DFT results

| compound | symmetry | system | functional | remark | result | expt. |
|---|---|---|---|---|---|---|
| triclinic Rb₆Ag₃Cr₃Se₂Cl₁₆ | P1 | near configuration | hybrid DFT (HSE06) | - | calculated maximum gap around the Fermi energy 1.335 eV; calculated HOMO-LUMO energy gap ΔE_HL 1.335 eV; net spin magnetic moment per cell 9 μ_B; maximum site-projected spin moment 3.001 μ_B | - |
| trigonal TiSi₂C₃ | P3m1 | neutral antisite silicon on the carbon sublattice (Si(C)) (next to 1 Si and 3 Ti), 54-atom supercell | r2SCAN0 | - | calculated maximum gap around the Fermi energy 2.358 eV; calculated HOMO-LUMO energy gap ΔE_HL 2.358 eV | - |
| trigonal BaFeO₆I | P312 | neutral native iodine interstitial (Iᵢ), 27-atom supercell | rMS-RPBEl | not the ground state | calculated maximum gap around the Fermi energy 0.462 eV; calculated HOMO-LUMO energy gap ΔE_HL 0.330 eV | - |
| rhombohedral RhBO₃ | R3̄c | - | DD-r2SCANH | - | calculated maximum gap around the Fermi energy 2.722 eV; calculated HOMO-LUMO energy gap ΔE_HL 2.722 eV | - |
| 2H-SnS2 | P-3m1 | Ca substituting for Sn, 1 in 9 | r2SCAN+D3(BJ) | doubtful: the cells may be in different spin or electronic states, so their differences needn't come from the stated change | calculated maximum gap around the Fermi energy 1.318 eV | undoped SnS2 (P-3m1): band gap = 2.34 eV (indirect absorption edge at 5-300 K) |
| monoclinic CsH₆AsC₂Se₂ | C2/c | substitutional bismuth impurity at the arsenic site (Bi(As)), 1 out of 4 | hybrid DFT (HSE06) | - | calculated maximum gap around the Fermi energy 2.733 eV; calculated HOMO-LUMO energy gap ΔE_HL 2.733 eV | - |
| tetragonal MgCu₂O₄ | I4₁/amd | - | hybrid DFT (HSE06) | - | calculated maximum gap around the Fermi energy 2.467 eV; calculated HOMO-LUMO energy gap ΔE_HL 2.467 eV | - |
| rhombohedral NaAgTl₂F₆ | R3 | - | OFR2 | - | calculated maximum gap around the Fermi energy 2.158 eV; calculated HOMO-LUMO energy gap ΔE_HL 2.158 eV | - |
| rhombohedral TlCoB₂O₆ | R3̄ | substitutional rhodium impurity at the cobalt site (Rh(Co)), 1 out of 4 | DFT (r2SCAN) | - | calculated maximum gap around the Fermi energy 1.596 eV; calculated HOMO-LUMO energy gap ΔE_HL 1.596 eV | - |
| Tl₂Pt₂O₇ pyrochlore | - | - | MS1 | - | calculated maximum gap around the Fermi energy 0.890 eV; calculated HOMO-LUMO energy gap ΔE_HL 0.890 eV | - |
| K2NiF4-type Ca₂SiO₄ | - | - | M06-2X | - | calculated maximum gap around the Fermi energy 9.103 eV; calculated HOMO-LUMO energy gap ΔE_HL 9.103 eV | - |
| monoclinic Lu₃BiO₃ | C2/m | substitutional antimony impurity at the bismuth site (Sb(Bi)), 1 out of 4 | hybrid DFT (HSE06) | - | calculated maximum gap around the Fermi energy 0.663 eV; calculated HOMO-LUMO energy gap ΔE_HL 0.663 eV | - |
| monoclinic AlNbO4 | C2/m | Sn substituting for Al, 1 in 6 | HISS | - | calculated maximum gap around the Fermi energy 3.943 eV; calculated HOMO-LUMO energy gap ΔE_HL 2.170 eV; net spin magnetic moment per cell 1 μ_B; maximum site-projected spin moment 0.458 μ_B | - |
| trigonal In₂AlP₂As | P3m1 | neutral antisite aluminum on the indium sublattice (Al(In)) (site 3 of 4), 48-atom supercell | hybrid DFT (HSE06) | - | calculated maximum gap around the Fermi energy 1.443 eV; calculated HOMO-LUMO energy gap ΔE_HL 1.443 eV | - |
| ordered Hf₀.₈Ti₀.₂S₀.₂Se₁.₈ | - | sheet | hybrid DFT (HSE06) | - | calculated maximum gap around the Fermi energy 1.164 eV; calculated HOMO-LUMO energy gap ΔE_HL 1.164 eV | - |
| monoclinic AlB₂P₂As | C2 | - | hybrid DFT (HSE06) | - | calculated maximum gap around the Fermi energy 1.270 eV; calculated HOMO-LUMO energy gap ΔE_HL 1.270 eV | - |